Simulation summary

* thenardite-type Ag₂SO₄, (010) surface plane, 14.2 Å film: r2SCAN surface formation energy 0.4 J m⁻²
* YScAlN₃ (Pm, no. 6), neutral aluminum vacancy (6-fold site), 24-atom cell: PBE (remark: doubtful: the moment doesn't fit the electron count, so bands are partly filled on this k-mesh) net spin magnetization integrated over the cell 2.333 μB, largest single-site spin moment (m_max) 0.301 μB
* GeSn₂N₄ (P2₁/m, no. 11): HSE06@PBE calculated lowest direct bandgap 1.811 eV
* SrCeO₃ (P3m1, no. 156), neutral copper interstitial, under -1.5% of biaxial strain in the (0001) plane (on the ordered crystal's own axes), 45-atom cell, from the pure elements: SevenNet-l3i5 (machine-learned potential) formation energy E_f 2.2 eV
* ordered Ge₀.₅Si₀.₅O₂ (Cmmm, no. 65), neutral germanium-on-silicon antisite defect, under -1.5% of biaxial strain in the (001) plane ({001} on the underlying tetragonal axes), 24-atom cell: PBE0@PBE calculated maximum gap around the Fermi energy 5.844 eV, calculated ε(lowest unoccupied) − ε(highest occupied) 5.844 eV
* BaSrHf₆O₁₂ (R3m, no. 160): PBE enthalpy of formation -2.7 eV atom⁻¹
* ordered In₀.₅Ga₀.₅N (Cm, no. 8), phosphorus substitutional on nitrogen (site 6 of 6), 1 in 18: PW91 (remark: doubtful: it includes the strain energy of another functional's geometry) substitutional energy 1.2 eV
* MnPtSb (F-43m, no. 216), (110) surface plane, 11.0 Å film: PBE net spin moment 1.4 μB/atom
* W₂Mo₅ (C2/m, no. 12), (001) surface plane, 5.2 Å film: PET-OMAD-S (machine-learned potential) surface formation energy 3.4 J m⁻²
* GaAlTe2 (P3m1): PET-MAD-S 1.6+D3(BJ) (machine-learned potential) bulk modulus B 25 GPa
* SrSi₂ (R-3m, no. 166): r²SCAN+D3(BJ) D(E) averaged from about 0.2 eV below to about 0.2 eV above EF 0.164 states/eV per atom, average band velocity magnitude at EF 4.237 10⁵ m/s
* MgGeO₃ (C2/m, no. 12), (001) surface plane, 11.9 Å film: rigid-ion Morse (force field) surface formation energy 1.1 J m⁻²
* Ta3B2 (P4/mbm), neutral Ta vacancy (12-fold site), 30-atom cell, B-rich: PET-MAD-S 1.6 (machine-learned potential) formation energy E_f 1.4 eV
* RuNiGeSi (Pmn2₁, no. 31): SevenNet-l3i5 (machine-learned potential) enthalpy of formation -0.5 eV atom⁻¹
* Ge-III, (001) surface plane, 8.9 Å film, hydrogen-capped: r2SCAN IP 5.3 eV
* AlB₃P₂As₂ (R3m, no. 160): LDA bulk modulus B 128 GPa
* Ti₂TaNbRu₈Al₄ (I4/mmm, no. 139): PET-OMat-S (machine-learned potential) modulus of rigidity (Hill average) 99.76 GPa, VRH Young's modulus 259.1 GPa, highest Γ-point phonon frequency of the simulation cell 345.7 1/cm, energy relative to the composition-weighted average of TiTaRu₄Al₂ and TiNbRu₄Al₂ in their P4/mmm forms 0.026 meV/atom
* MoTe₄Br (P-1, no. 2), sheet, 2 layers: r2SCAN electron affinity χ 4.0 eV
* Na₂Sn₅Bi (I4/mmm, no. 139): WC D(E) averaged from about 0.4 eV below to about 0.4 eV above EF 0.428 states/eV per atom
* KInS2 (R-3m): PET-MAD-S 1.6 (machine-learned potential) V/N 24 Å³/atom [experimental value: KInS2 (C2/c): volume = 27.91 Å³/atom (diffraction)]
* ScGe₂SbS₅ (P3m1, no. 156), sheet, 1 layer: LDA (remark: doubtful) electron affinity χ 5.8 eV
* MgBe₂As₂ (P-3m1, no. 164), (11-20) surface plane, 7.5 Å film: PBEsol IP 4.8 eV
* AgTaS₃ (Cmcm, no. 63): PET-OMAD-S (machine-learned potential) V/N 18 Å³/atom [experimental value: volume = 18.39 Å³/atom (diffraction)]
* MgZn₂S₃ (P3m1, no. 156): PBEsol lattice constant a 3.850 Å, c 9.479 Å